Computed values

ZrNbN2 (P4/mmm, no. 123), +3.6% equibiaxial strain in (001), other strain components zero; GGA-PBE; lowest zone-center optical phonon frequency (negative if imaginary) 120.0 1/cm
ordered In0.5Al0.5As0.5Sb0.5 (R3m, no. 160), -1.2% biaxial strain parallel to (0001); PBE0; computed electronic band gap 1.13 eV
ScCu2InO4 (P-3m1, no. 164), -3% biaxial strain parallel to (0001); GGA-PBE (remark: doubtful); directional harmonic mean hole mass ⟨1/mh*⟩⁻¹ 1.313 m₀; energy difference ΔE with respect to the unstrained lattice 16.54 meV per atom
NaLaTi2O6 (I-42m); GGA-PBE; density 4.988 g/cc; ⟨dNN⟩ 2.078 Å; length of lattice vector a 5.470 Å; length of lattice vector c 7.870 Å; average of the 6 shortest interatomic distances from the Ti site 1.968 Å
Sr2AsF (P4/mmm, no. 123); GGA-PBEsol (remark: doubtful); G_Hill 31.33 GPa; E_Hill 77.06 GPa; elastic constant C11 107.0 GPa; elastic constant C12 42.54 GPa; elastic constant C13 9.74 GPa; elastic constant C33 96.15 GPa
spinel Sn3N4 (Fd-3m), at 12 GPa; GGA-PBE; average volume per atom 12.8 A^3/atom
HfTiSO (P3m1, no. 156); SCAN; E_form -2.01 eV per atom
SnBi2Te4 (I-4m2), +0.5% uniaxial strain along [001]; GGA-PBE; length of lattice vector a 6.321 Å; length of lattice vector c 12.64 Å; density 6.886 g/cc; ⟨dNN⟩ 3.153 Å; shortest Bi–X distance (X in the first shell) 3.151 Å; d_max from Bi to its first coordination shell 3.161 Å [observed: unstrained SnBi2Te4 (trigonal, R-3m): density = 7.49 g/cm³ (calculated from lattice parameters)]
NaAg4Bi2 (R-3m, no. 166), at the lattice parameters of NaAg4Sb2; GGA-PBEsol; electronic density of states near the Fermi level (within about 0.2 eV) 0.288 states/eV per atom
Eu5B4P6 (P4/mbm, no. 127); PBE+U; net magnetization 2.32 μ_B/atom
InGa4N5 (I-4); MACE-MPA-0 (machine-learned potential); lowest zone-center optical phonon frequency (negative if imaginary) 143.7 1/cm
SnSe2, 2D form, at the lattice parameters of SnS2; HSEsol; computed electronic band gap 1.26 eV
TiTaCN (P4/mmm, no. 123); GGA-PBEsol; elastic constant C13 125.4 GPa; elastic constant C33 718.2 GPa; elastic constant C44 174.1 GPa; isotropic Poisson ratio (VRH) 0.226; polycrystalline P-wave velocity 7.660 km/s; vt (polycrystal) 4.556 km/s
MgZn2O3 (P3m1, no. 156), +3% biaxial strain parallel to (10-10); GGA-PBEsol; energy difference ΔE with respect to the unstrained lattice 11.71 meV per atom; average in-plane stress (tensile positive) 5.403 GPa
WMo2 (P-3m1, no. 164), -2.4% [0001] uniaxial strain; GGA-PBEsol; length of lattice vector a 4.473 Å; length of lattice vector c 2.655 Å; density 13.56 g/cc; ⟨dNN⟩ 2.655 Å; shortest W–X distance (X in the first shell) 2.655 Å; d_max from W to its first coordination shell 2.732 Å
AlN (F-43m); GGA-PBEsol (remark: without LO-TO splitting); maximum zone-center phonon frequency (no LO-TO splitting) 652 1/cm [observed: AlN (F-43m): highest zone-centre phonon = 646 cm⁻¹ (film, infrared spectroscopic ellipsometry)]
Zn2HgTe3 (I-4m2, no. 119); revPBE; computed electronic band gap 0.60 eV
ordered ZrSe0.5S0.5 (Imm2, no. 44); PET-MAD-S 1.6 (machine-learned potential); average volume per atom 19.2 A^3/atom
TaAlF5 (Immm), +4.5% biaxial strain in the (001) plane, other dimensions held; PBE+D3(BJ); ⟨dNN⟩ 1.857 Å; shortest Al–X distance (X in the first shell) 1.771 Å; d_max from Al to its first coordination shell 1.897 Å
V3Nb3CN5 (Cm); GGA-PBE; E_form -1.13 eV per atom
PtNiSi (F-43m, no. 216); GGA-PBEsol; length of lattice vector a 5.546 Å; density 10.98 g/cc; ⟨dNN⟩ 2.401 Å; shortest Si–X distance (X in the first shell) 2.401 Å; d_max from Si to its first coordination shell 2.401 Å
Hf4WC5 (R-3m, no. 166), +0.5% biaxial strain parallel to (0001); GGA-PBEsol; electronic density of states near the Fermi level (within about 0.2 eV) 0.206 states/eV per atom; energy difference ΔE with respect to the unstrained lattice 1.071 meV per atom; average in-plane stress (tensile positive) 2.764 GPa
W4BS (I-4m2, no. 119); GGA-PBE; average volume per atom 14.3 A^3/atom
PtCu5 (Cmmm, no. 65), +1% [001] uniaxial strain; MEAM (force field); energy difference ΔE with respect to the unstrained lattice 0.275 meV per atom; uniaxial stress (tension positive) 0.727 GPa